Computed values

Calculations on Hg2Mo2Ni3Ir (space group I4mm, No. 107) with PET-OMat-S (machine-learned potential) yield an isotropic shear modulus μ (Hill approximation) of 60.26 GPa, a VRH Young's modulus of 161.2 GPa, an ω_max(Γ) of the simulation cell of 229.9 1/cm, an E_mix (ref. HgMoIr2 and HgMoNi2, both P4/mmm) of 0.705 meV/atom, a Poisson's ratio (Hill) of 0.337 and a polycrystalline longitudinal sound velocity of 4.290 km/s.

With vdW-DF2, we obtain for a (11-20) slab of Ti3NiS6 (space group R-3, No. 148) (11.5 Å thick) (remark: doubtful: it includes the strain energy of another functional's geometry) a surface energy γ of 0.5 J/m2.

With HSE, we obtain for Se_O (site 3 of 4) in LiHZnCO4 (space group Pmn21, No. 31) (1 of 16 replaced) a calculated maximum bandgap in the neighbourhood of the Fermi energy of 4.360 eV and a calculated energy of the lowest unoccupied state relative to the highest occupied state of 4.360 eV.

With SevenNet-0 (machine-learned potential), we obtain for K2LaO6I (space group Fm-3m, No. 225) an isotropic shear modulus μ (Hill approximation) of 46.32 GPa, a VRH Young's modulus of 120.7 GPa, an elastic stiffness c11 of 193.1 GPa, an elastic stiffness c12 of 56.21 GPa, an elastic stiffness c44 of 35.51 GPa and a Poisson's ratio (Hill) of 0.302.

With DFT-LDA, we obtain for N_C (site 1 of 3) in ZrTi5C6 (space group P-3m1, No. 164) (1 of 24 replaced) a density of states N(E) averaged over approximately E_F ± 0.4 eV of 0.170 states/eV per atom.

With DFT-LDA, we obtain for MgCoCuO3 (space group Pmn21) a density of states N(E) averaged over approximately E_F ± 0.4 eV of 0.857 states/eV per atom and a largest local magnetic moment (spin contribution) of 1.981 μ_B.

Calculations on neutral S_Sn in PbSn4S5 (space group I4, No. 79) (30-site supercell) with HISS (remark: doubtful: the cells may differ in a second way, such as a distortion that only some of them made, so their differences needn't come from the stated change) yield a calculated maximum bandgap in the neighbourhood of the Fermi energy of 0.771 eV and a calculated energy of the lowest unoccupied state relative to the highest occupied state of 0.771 eV.

Calculations on Ge2N2S (space group Cmc21, No. 36) with HSE yield a volumetric mass density of 4.317 g/cm^3, an average nearest-neighbor distance ⟨d_NN⟩ of 1.901 angstrom, a lattice parameter along the a axis of 10.66 angstrom, a unit cell dimension b of 5.790 angstrom, a c lattice constant of 5.119 angstrom and an average distance from S to its 2 nearest neighbors of 2.209 angstrom.

Calculations on IrCoZn6 (space group Pmm2, No. 25) with GGA-PBEsol yield a density of states N(E) averaged over approximately E_F ± 0.4 eV of 0.431 states/eV per atom.

Calculations on USbSe (space group P4/nmm, No. 129) with r²SCAN yield an atomic volume of 26 Å³/atom. Experiment gives it a volume of 25.20 Å³/atom (diffraction).

Calculations on P_Te (site 1 of 4) in Cd5Hg3Se4Te4 (space group Pm, No. 6) (1 of 8 replaced) with PET-OMat-S (machine-learned potential) yield a substitutional energy of 1.3 eV.

Calculations on a sheet of HfSHBr (space group R3m) (1 layer) with HSE06+D3 yield a distance between the outermost atomic planes of 3.487 angstrom and a lattice parameter along the a axis of 3.502 angstrom.

With r²SCAN, we obtain for Ca2Au3Ag (space group Fmmm, No. 69) a formation energy from the elements of -0.7 eV per atom.

Calculations on Ge_B (site 2 of 2) in Al2B3N5 (space group Imm2, No. 44) (1 of 15 replaced) with mBEEF (remark: doubtful: it includes the strain energy of another functional's geometry) yield a substitutional energy of 4.7 eV.

Calculations on a (10-10)-oriented film of GdPt2In (thickness ~8 Å, La replacing the outermost Gd atoms) with HSE yield a magnetization M of 0.9 μB per atom.

With PET-MAD-S 1.6 (machine-learned potential), we obtain for Ta2NbB4 (space group P1, No. 1) an atomic volume of 10 Å³/atom.

Calculations on neutral H_i in BaAg10Zn2 (space group P-1, No. 2) (26-atom cell, μ_i = μ_i(pure element)) with PET-OMat-S (machine-learned potential) yield an E_form of 0.3 eV.

Calculations on YBiO4 (space group P2/c, No. 13) with HISS yield an electron effective mass m* of 0.44 m_e.

With DFT-LDA, we obtain for Ta_Se (site 2 of 2) in ε-InSe (space group P-6m2, No. 187) (1 of 16 replaced) (remark: doubtful) a total spin moment per cell of 0.285 μ_B and a largest local magnetic moment (spin contribution) of 0.095 μ_B.

Calculations on Si substituting for B in YbBO3 (space group R-3c) (1 in 8) with SOGGA11 yield a substitutional energy of 2.5 eV.

Calculations on Ru4IrCo9 (space group P3m1, No. 156) with BLYP yield a density of states N(E) averaged over approximately E_F ± 0.4 eV of 1.107 states/eV per atom, an electron spin polarization in an energy window around E_F of -18.46 % and a largest local magnetic moment (spin contribution) of 1.610 μ_B.

With HSE, we obtain for Ge_Ga (next to 5 Ga, 1 Sn and 6 Ti) in Ti4Ga5Sn (space group P4/m, No. 83) (1 of 15 replaced) (remark: doubtful: it includes the strain energy of another functional's geometry) a substitutional energy of 0.2 eV.

Calculations on Mg4HgSeTe4 (space group Imm2, No. 44) with MACE-MPA-0+D3(BJ) (machine-learned potential) yield an atomic volume of 32 Å³/atom.

With HSE, we obtain for a (110)-oriented film of Zr3Ti2Zn (thickness ~9 Å, Hf replacing the outermost Ti atoms) (remark: doubtful) a WF of 4.0 eV.

Calculations on Be2HgZnTe4 (space group P3m1, No. 156) with GGA-PBEsol yield a calculated direct band gap of 0.730 eV.

Calculations on ScIn2Al2N5 (space group Cm) with HSE yield a formation energy from the elements of -0.9 eV per atom.

Calculations on a 2D sheet of AuF2 (space group Cmce, No. 64) (2-layer slab) with r²SCAN+D3(BJ) yield a cleavage energy of 0.4 J/m2.

With MS1, we obtain for neutral V_Hf in Hf6Zr2N (space group Fm-3m, No. 225) (36-site supercell) a density of states N(E) averaged over approximately E_F ± 0.4 eV of 1.008 states/eV per atom.

With GGA-PBEsol, we obtain for Hf6IrSb2 (space group P31m, No. 157) a density of states N(E) averaged over approximately E_F ± 0.4 eV of 0.624 states/eV per atom.

With GGA-PBEsol, we obtain for Ca2Cu4SiGe (space group P-3m1, No. 164) a minimum optical phonon frequency ω_min at the Γ point (imaginary modes negative) of 57.83 1/cm.

Calculations on CoAgAl2 (space group P-3m1, No. 164) with PET-OMat-S (machine-learned potential) yield a bulk modulus K of 103 GPa.

With r²SCAN, we obtain for a (110)-oriented film of Ti4CuZn (thickness ~10 Å, Ag replacing the outermost Cu atoms) (remark: doubtful: the cells may be in different spin or electronic states, so their differences needn't come from the stated change) a WF of 4.0 eV.